Bi2Ti4O11 (C2/m): calculated and measured properties

### Volume
| source | value | notes |
|---|---|---|
| measured | 12.24 Å³/atom | diffraction |
| MACE-MPA-0 (machine-learned potential) | 12.73 Å³/atom | calculated |
| DFT-LDA | 11.8 Å³/atom | calculated |
| HSE06+D3 | 11.79 Å³/atom | calculated |
| r2SCAN meta-GGA | 12.2 Å³/atom | calculated |
| BEEF-vdW | 12.72 Å³/atom | calculated |
| CAM-B3LYP | 12.18 Å³/atom | calculated |
| PET-OMAD-S (machine-learned potential) | 12.07 Å³/atom | calculated |
| r2SCANh | 12.09 Å³/atom | calculated |
| r2SCAN+rVV10 | 12.07 Å³/atom | calculated |
| HSE06 hybrid DFT | 12.13 Å³/atom | calculated |
| r2SCAN+SOC | 12.23 Å³/atom | calculated |
| PET-OMat-S (machine-learned potential) | 12.59 Å³/atom | calculated |
| DFT (PBEsol) | 12.09 Å³/atom | calculated |